Simulation summary

Formula; Space group; System; experimental value; Theory; Remark; Result
ZrReSe4; P-6m2, hexagonal; +0.8% uniaxial deformation along [11-20]; -; PBE+D3(BJ); -; "density of states N(E) averaged over approximately EF ± 0.2 eV 0.611 states/eV per atom; strain energy -0.034 meV per atom; σ_uniaxial (tensile > 0) 0.212 GPa"
MoS2; -; freestanding sheet, uniaxial strain of +1.5% parallel to the shortest primitive vector; -; GGA-PBE; without LO-TO splitting; highest-frequency Γ mode without LO–TO splitting 456 cm^-1
TiNbO4; I-4m2, tetragonal; +1.5% uniaxial deformation along [001]; -; GGA-PBEsol; -; mean strain normal to the load axis -0.409 %
InTe; P63/mmc; -; -; PBE+D3(BJ); -; "density of states N(E) averaged over approximately EF ± 0.2 eV 0.341 states/eV per atom; energy difference ΔE with respect to the R3m phase -11.30 meV per atom"
ordered Si0.5Ge0.5; C2/m, monoclinic; -; Si0.5Ge0.5 (alloy, amorphous): optical gap 1.45 eV (film, hydrogenated a-Si,Ge:H, about 50 at.% Ge, glow discharge, Tauc plot); r²SCAN; -; calculated band gap 0.74 eV
K4ZnBiAs; R3m; -; -; GGA-PBE; -; "single-crystal elastic constant C33 32.24 GPa; single-crystal elastic constant C44 2.86 GPa"
Li8SnO6; P6_3cm, hexagonal; -; -; LDA; -; calculated smallest valence-to-conduction band gap at the same k-point 2.520 eV
Pb4S2SeTe; Pm, monoclinic; +2.25% biaxial strain in (100), no Poisson relaxation; -; GGA-PBE; -; calculated band gap 0.40 eV
Na2ZnBr4; Pnma, orthorhombic; +1.6% biaxial strain in (001), no Poisson relaxation; -; PET-OMat-S (machine-learned potential); -; "strain energy 1.318 meV per atom; mean in-plane normal stress in the tension-positive convention 0.400 GPa"
ordered In0.25Ga0.75N; P3m1, trigonal; +0.5% isotropic strain within the (0001) plane; In0.25Ga0.75N (alloy, wurtzite, P63mc): band gap 2.71 eV (film, spectroscopic ellipsometry); GGA-PBE; -; calculated band gap 0.62 eV
InGa5Te6; Cm, monoclinic; -; -; r2SCAN+D3(BJ); -; "density ρ 5.436 g/cm³; ⟨dNN⟩ 2.574 angstrom; a-axis length 7.122 angstrom; b lattice parameter 12.34 angstrom; unit-cell parameter c 8.868 angstrom; conventional unit-cell parameter β 105.5 °"
GaAlO3; R3, rhombohedral; +2.25% isotropic strain within the (0001) plane; -; PET-OMat-S (machine-learned potential); -; atomic volume 10.2 Å³ per atom
Ir5NiGe3Si3; Imm2; on the lattice of Co5NiGe3Si3; -; GGA-PBEsol; -; "⟨dNN⟩ 2.383 angstrom; average Ir-site bond length (first coordination sphere) 2.550 angstrom"
NaBaBi; P-62m, hexagonal; +2.25% biaxial strain in (0001), no Poisson relaxation; -; GGA-PBEsol; -; "⟨dNN⟩ 3.438 angstrom; distance from bismuth to the closest atom in its first coordination shell 3.313 angstrom; maximum first-shell Bi–neighbour separation r_max 3.666 angstrom"
rock-salt CsF; Fm-3m; -; band gap 9.9 eV; HSE06@PBE; -; calculated band gap 7.50 eV
CoCl3; P3_212, trigonal; lattice fixed to that of CrCl3; -; rVV10; -; calculated smallest valence-to-conduction band gap at the same k-point 0.976 eV